Formula	Space group	System	Method	Remark	Result	lab value
Zn8SeTe7	Cm	-	DFT-HSE06	-	theoretical widest gap in the density of states around E_F 1.972 eV; theoretical energy separation between the highest filled and lowest empty states 1.972 eV	-
In3Ga3AlP7	R3m	Cd substitutional on In (site 3 of 3), substitution level 1/9	DFT-HSE06	doubtful	theoretical widest gap in the density of states around E_F 1.569 eV; total spin moment m_s of the cell 0.000 μ_B; largest single-site spin moment (m_max) 0.000 μ_B	-
stannite Cu2HgSnS4	-	Ge substitutional on Cu, substitution level 1/8	DFT-HSE06	-	theoretical widest gap in the density of states around E_F 0.583 eV; theoretical energy separation between the highest filled and lowest empty states 0.000 eV	undoped Cu2HgSnS4 (I-42m): band gap 0.9 eV (powder, diffuse reflectance)
SiGe	P-4m2	-	HISS	-	theoretical widest gap in the density of states around E_F 1.194 eV; theoretical energy separation between the highest filled and lowest empty states 1.194 eV	Si0.5Ge0.5 (alloy, amorphous): optical gap 1.45 eV (film, hydrogenated a-Si,Ge:H, about 50 at.% Ge, glow discharge, Tauc plot)
HfFe4Ge6	I-42m	Ta substitutional on Hf, substitution level 1/4	DFT-HSE06	-	theoretical widest gap in the density of states around E_F 0.475 eV; theoretical energy separation between the highest filled and lowest empty states 0.000 eV	-
Cs3Li2Br5	Imm2	neutral missing Li atom, periodic cell with 30 atoms	r2SCAN+rVV10	-	theoretical widest gap in the density of states around E_F 3.840 eV; theoretical energy separation between the highest filled and lowest empty states 0.680 eV	-
Mg3Zn5S5Te3	P3m1	Ga substitutional on Zn (site 5 of 5), substitution level 1/15	HISS	-	theoretical widest gap in the density of states around E_F 1.181 eV; theoretical energy separation between the highest filled and lowest empty states 0.346 eV; total spin moment m_s of the cell 1 μ_B; largest single-site spin moment (m_max) 0.233 μ_B	-
Al3B2P4As	Cm	-	DFT-HSE06	-	theoretical widest gap in the density of states around E_F 1.224 eV; theoretical energy separation between the highest filled and lowest empty states 1.224 eV	-
monoclinic AlNbO4	C2/m	-	AM05	-	theoretical widest gap in the density of states around E_F 3.655 eV; theoretical energy separation between the highest filled and lowest empty states 3.655 eV	-
K2NiF4-type Ba2ZrO4	-	Au substitutional on Zr, substitution level 1/5	mTASK	-	theoretical widest gap in the density of states around E_F 2.205 eV; theoretical energy separation between the highest filled and lowest empty states 0.944 eV	-
MgMn2SnO6	R3	-	DFT (LDA)	doubtful	theoretical widest gap in the density of states around E_F 0.796 eV	-
CaGe2O5	Pbam	Se substituting for Ge (6-fold site), 1 in 8	DFT-HSE06	-	theoretical widest gap in the density of states around E_F 3.710 eV; theoretical energy separation between the highest filled and lowest empty states 3.710 eV	-
Li4WO5	P-1	Co substitutional on Li (site 2 of 5), substitution level 1/16	PBEsol+SOC	-	theoretical widest gap in the density of states around E_F 0.908 eV; theoretical energy separation between the highest filled and lowest empty states 0.819 eV	undoped Li4WO5 (P-1): band gap 4.12 eV (powder, UV-Vis diffuse reflectance)
GaAl5Sb6	R3	-	optB88-vdW	-	theoretical widest gap in the density of states around E_F 0.742 eV; theoretical energy separation between the highest filled and lowest empty states 0.742 eV	-
RbCuC2	P4_2/mmc	B substitutional on C, substitution level 1/16	DFT-HSE06	doubtful	theoretical widest gap in the density of states around E_F 1.801 eV; theoretical energy separation between the highest filled and lowest empty states 0.000 eV	-
wurtzite MgTe	P63mc	Li substituting for Mg, 25% Li	HSEsol	doubtful: the moment doesn't fit the electron count, so bands are partly filled on this k-mesh	theoretical widest gap in the density of states around E_F 2.257 eV; theoretical energy separation between the highest filled and lowest empty states 0.000 eV; total spin moment m_s of the cell 0.622 μ_B; largest single-site spin moment (m_max) 0.338 μ_B	undoped MgTe (β, wurtzite, P63mc): band gap 3.49 eV (direct)
Cd6S5Se	P1	-	GW (G0W0 from r2SCAN)	-	theoretical widest gap in the density of states around E_F 1.749 eV; theoretical energy separation between the highest filled and lowest empty states 1.749 eV	-
tetragonal LaVO4	-	W substitutional on vanadium, dopant: W, 25%	SCAN	-	theoretical widest gap in the density of states around E_F 3.094 eV; theoretical energy separation between the highest filled and lowest empty states 0.000 eV	undoped LaVO4 (monoclinic monazite, P21/c): band gap 3.5 eV (powder)
SrAg6F8	R-3	H substituting for F (7-fold site), 1 in 16	DFT-r2SCAN	-	theoretical widest gap in the density of states around E_F 1.777 eV; theoretical energy separation between the highest filled and lowest empty states 1.777 eV	-
Cd5ZnS3Te3	Cm	Hg substitutional on Cd (site 2 of 5), substitution level 1/15	TASK	-	theoretical widest gap in the density of states around E_F 1.720 eV; theoretical energy separation between the highest filled and lowest empty states 1.720 eV	-
stannite-type Cu2CdSnTe4	-	Se substitutional on Cd, substitution level 1/4	B3LYP	-	theoretical widest gap in the density of states around E_F 0.974 eV; theoretical energy separation between the highest filled and lowest empty states 0.974 eV	-
CaMn2I6	P-31m	Te substitutional on I, substitution level 1/18	DFT-HSE06	-	theoretical widest gap in the density of states around E_F 2.122 eV; total spin moment m_s of the cell 29 μ_B; largest single-site spin moment (m_max) 4.555 μ_B	-
Ca2HgI4	R-3m	Ag substitutional on Hg, substitution level 1/4	N12	-	theoretical widest gap in the density of states around E_F 1.603 eV; theoretical energy separation between the highest filled and lowest empty states 0.000 eV	-
ScNbO4	Pnc2	-	DFT (LDA)	-	theoretical widest gap in the density of states around E_F 3.245 eV; theoretical energy separation between the highest filled and lowest empty states 3.245 eV	ScNbO4 (monoclinic wolframite-type, P2/c): band gap 4.8 eV (powder, UV-vis diffuse reflectance)
WO3	P-42_1m	neutral missing W atom, periodic cell with 32 atoms	HSE06@PBE	-	theoretical widest gap in the density of states around E_F 1.835 eV; theoretical energy separation between the highest filled and lowest empty states 1.506 eV	undoped WO3 (monoclinic, P21/c): band gap 2.8 eV
pyrite PtN2	-	Pb substitutional on Pt, substitution level 1/16	mBEEF	-	theoretical widest gap in the density of states around E_F 1.315 eV; theoretical energy separation between the highest filled and lowest empty states 1.315 eV	-
LaAlTa2O8	Cm	-	DFT-HSE06	-	theoretical widest gap in the density of states around E_F 4.971 eV; theoretical energy separation between the highest filled and lowest empty states 4.971 eV	-
Mg3Cd3S2Se4	P3m1	neutral antisite Se on the S sublattice (next to 4 Mg), periodic cell with 36 atoms	DFT-HSE06	-	theoretical widest gap in the density of states around E_F 2.090 eV; theoretical energy separation between the highest filled and lowest empty states 2.090 eV	-
Cd6STe5	C222	neutral Te vacancy (site 1 of 3), 24-atom cell	B1WC	-	theoretical widest gap in the density of states around E_F 1.833 eV; theoretical energy separation between the highest filled and lowest empty states 1.833 eV	-
LaAgGeTe3	P21/m	neutral Te vacancy (next to 1 Ag, 2 Ge and 3 La), 24-atom cell	WC	-	theoretical widest gap in the density of states around E_F 0.787 eV; theoretical energy separation between the highest filled and lowest empty states 0.787 eV	-
In4Ga3N7	Cm	Sn substitutional on In (site 3 of 4), substitution level 1/12	DFT-HSE06	-	theoretical widest gap in the density of states around E_F 0.537 eV; theoretical energy separation between the highest filled and lowest empty states 0.000 eV	-
Sn2TiO4	P4_2/mbc	-	DFT-HSE06	-	theoretical widest gap in the density of states around E_F 1.970 eV; theoretical energy separation between the highest filled and lowest empty states 1.970 eV	band gap 1.5 eV (powder, surface photovoltage spectroscopy)